Simulation summary

mBJ predicts that anatase titanium(IV) oxide (space group I41/amd) has a theoretical direct band gap of 3.518 eV. As measured, TiO2 (I41/amd) has a smallest direct gap of 3.98 eV (anatase, experiment quoted from earlier work).

DFT-PBEsol gives La2CuSi (space group Amm2) a ΔH_f of -0.46 eV/atom.

DFT-PBEsol gives Ga2S3 (digallium trisulfide) (space group Imm2) (+1% biaxial strain parallel to (001), zero out-of-plane strain) a strain energy per atom of 0.893 meV/atom and an average in-plane normal stress (+ tensile, − compressive) of 0.919 GPa.

DFT-PBEsol predicts that MgSnN2 (space group I-42d) (remark: doubtful) has a static ε_r of 10.5.

DFT-r2SCAN gives Rb2BaThS4 (space group P2/m) a softest optical mode frequency at q = 0 (negative if unstable) of 44.18 1/cm, a mean high-frequency relative permittivity of 4.066 and a n_avg (long-wavelength limit, mean over directions) of 2.016.

TPSS predicts that SrBaNH (space group R3m) has a ΔH_f of -0.62 eV/atom.

MS0 predicts that Ca2AgIn (space group P4/mmm) (remark: doubtful) has a Fermi-surface average of v_F of 6.065 10⁵ m/s.

r2SCAN+SOC predicts that ZrCuAg (space group I4mm) has an atomic volume of 17.1 Å3/atom.

DFT-HSE06 gives CaCuPN (space group P4/nmm) a B_0 of 105 GPa.

PET-MAD-S 1.6+D3(BJ) (machine-learned potential) gives Sc2Cl2IBr3 (space group P1) a B_0 of 13 GPa.

DFT-HSE06 gives Pb3Ge5 (space group Pmm2) an atomic volume of 29.4 Å3/atom.

rVV10 predicts that Pb3GeSe8 (space group P2/m) has a theoretical band-gap energy of 0.00 eV.

DFT-PBEsol predicts that RuAsTe (space group P21/c) (applied [100]–[010] shear of +1.8%) has a softest optical mode frequency at q = 0 (negative if unstable) of 96.14 1/cm.

DFT-r2SCAN gives NbTiMo4 (space group Cmm2) a total EPC strength λ of 0.644 and a conduction-electron mean free path at 300 K of 6.922 nm.

HSE03+SOC predicts that Ta2MoN3 (space group P-62c) has a theoretical band-gap energy of 0.00 eV.

N12-SX gives Cd3Mg3S4Se2 (space group P3m1) a theoretical band-gap energy of 2.91 eV.